DFT results

MgZn5O6 in P3m1, (0001) biaxial strain, ε = +2% by PET-OMat-S+D3(BJ) (machine-learned potential) → atomic volume 12 Å³ per atom
sphalerite-type cadmium(II) telluride, (001) biaxial strain, ε = +2.4% by PBE+D3(BJ) → atomic volume 35 Å³ per atom; vs experiment: unstrained CdTe (F-43m): volume = 34.01 Å³/atom (diffraction)
Co2Ni2PtSi3 in Pm by SevenNet-l3i5 (machine-learned potential) (remark: doubtful: it relaxed to a cell whose proportions differ from the given one's by over 8%) → atomic volume 13 Å³ per atom
EuGd2F8 in C2/m by PBE+U → atomic volume 14 Å³ per atom